{"compound": "Cu5Al4", "space_group": "I4/mmm", "method": "EAM (force field)", "elastic constant C44 [GPa]": 105.7, "Poisson's ratio (Hill average)": 0.329, "longitudinal speed of sound in a polycrystal [km/s]": 6.405, "transverse speed of sound in a polycrystal [km/s]": 3.232, "elastic Debye temperature [K]": 463.3}
{"compound": "KCuO2", "space_group": "Cmcm", "lab value": "a = 4.375, b = 11.699, c = 5.417 Å (diffraction, on the paper's own axes)", "method": "HSE06", "lattice constant a [Å]": 4.489, "lattice constant b [Å]": 11.65, "lattice constant c [Å]": 5.378, "density [g/cm³]": 3.180, "mean distance to the nearest neighbour [Å]": 2.026, "shortest distance between two atoms [Å]": 1.810}
{"compound": "Ga4NP2As", "space_group": "Cm", "system": "(010) surface, 9.3 Å film", "method": "HSE06", "electron affinity [eV]": 3.91}
{"compound": "ZrNbO4", "space_group": "I41md", "system": "(110) surface, 4.8 Å film", "method": "HSE06", "remark": "doubtful", "calculated smallest direct gap [eV]": 1.385}
{"compound": "Ti5Se4", "space_group": "I4/m", "system": "(110) surface, 20.3 Å film", "method": "r2SCAN", "surface energy [J/m2]": 0.57}
{"compound": "indium(I) selenide (In₂Se)", "space_group": "No. 63", "system": "(001)-oriented surface, film 9.0 angstroms in thickness", "method": "PBEsol", "surface energy [J/m2]": 0.32}
{"compound": "MoPd2", "space_group": "Cmcm", "system": "(100) surface, 12.3 Å film", "method": "PBEsol", "work function [eV]": 5.15}
{"compound": "Rh3 W1", "space_group": "No. 194", "system": "Ti incorporated on the W sublattice (Ti_W), 1-in-6 replacement", "method": "r2SCAN", "density of states within about 0.4 eV of the Fermi level [states/eV per atom]": 0.650}
{"compound": "Al2 W1 Zn1", "space_group": "No. 139", "system": "Ge incorporated on the Al sublattice (Ge_Al), 1-in-18 replacement", "method": "TPSS", "density of states within about 0.4 eV of the Fermi level [states/eV per atom]": 0.164}
{"compound": "Co1 Rh2", "system": "(0001) thin film, ~13 Å slab cut parallel to {111} of the cubic parent structure, with Ru occupying the outermost Rh sites", "method": "PBEsol", "density of states within about 0.2 eV of the Fermi level [states/eV per atom]": 1.324, "spin polarisation near the Fermi level [%]": -15.91, "largest spin moment on one atom [μB]": 1.739}
{"compound": "Ni1 V5", "space_group": "No. 65", "method": "HSE06", "remark": "doubtful: it includes the strain energy of another functional's geometry", "formation energy [eV/atom]": -0.05}
{"compound": "Sc6ZrS8", "space_group": "Fm-3m", "system": "neutral Zr-on-S antisite (5-fold site), 30-atom cell", "method": "HSE06", "density of states within about 0.4 eV of the Fermi level [states/eV per atom]": 0.408}
{"compound": "Mo7 V5", "space_group": "No. 12", "system": "(100)-oriented surface, film 6.5 angstroms in thickness", "method": "HSE06", "remark": "doubtful: it includes the strain energy of another functional's geometry", "surface energy [J/m2]": 3.31}
{"compound": "Sb5 Sc1 Y4", "space_group": "No. 87", "system": "(100)-oriented surface, film 9.6 angstroms in thickness", "method": "r2SCAN", "ionization potential [eV]": 4.21}
{"compound": "Ba3 Pd4 Zn4", "space_group": "No. 217", "system": "(001)-oriented surface, film 7.9 angstroms in thickness", "method": "r2SCAN", "surface energy [J/m2]": 0.84}
{"compound": "Sn2GeS3Se3", "space_group": "P3m1", "method": "HSE06+D3(BJ)", "calculated widest gap near the Fermi level [eV]": 0.878, "calculated gap between filled and empty levels [eV]": 0.878}
{"compound": "Ag3 Cu1", "space_group": "No. 129", "system": "(001)-oriented surface, film 15.3 angstroms in thickness", "method": "vdW-DF-C09", "work function [eV]": 4.23}
{"compound": "F4 In2 Pb1", "system": "2D sheet", "method": "HISS", "ionization potential [eV]": 5.92}
{"compound": "C2 Ge2 Ti1 V3", "space_group": "No. 156", "system": "neutral Ge antisite on the vanadium site (Ge_V) (site 2 of 3), 32-atom cell, chemical potentials of the pure elements", "method": "optB88-vdW", "remark": "doubtful: it includes the strain energy of another functional's geometry", "formation energy [eV]": 4.88}
{"compound": "Ca2 Pd1 Pt1", "space_group": "No. 225", "system": "(110)-oriented surface, film 4.9 angstroms in thickness", "method": "r2SCAN", "density of states within about 0.2 eV of the Fermi level [states/eV per atom]": 0.367}
{"compound": "Ca3 O1 Si1", "space_group": "No. 74", "system": "Se incorporated on the Si sublattice (Se_Si), 1-in-6 replacement", "method": "r2SCAN", "substitution energy [eV]": -0.68}
{"compound": "Ca1 Se8 Y6", "space_group": "No. 225", "system": "neutral Ca monovacancy (V_Ca), 60 atoms per supercell", "method": "r²SCAN+SOC", "remark": "doubtful", "density of states within about 0.4 eV of the Fermi level [states/eV per atom]": 0.369}
{"compound": "Cd1 Cl6 In1 Rb1", "space_group": "No. 149", "system": "neutral Cl interstitial (Clᵢ), 27-atom cell, chemical potentials of the pure elements", "method": "HSE06", "formation energy [eV]": 1.03}
{"compound": "B19 TiPd", "system": "(100)-oriented surface, film 9.1 angstroms in thickness", "method": "PBEsol", "mean distance to the nearest neighbour [Å]": 2.637, "distance between the film's outermost nuclei [Å]": 6.852, "shortest distance between two atoms [Å]": 2.607}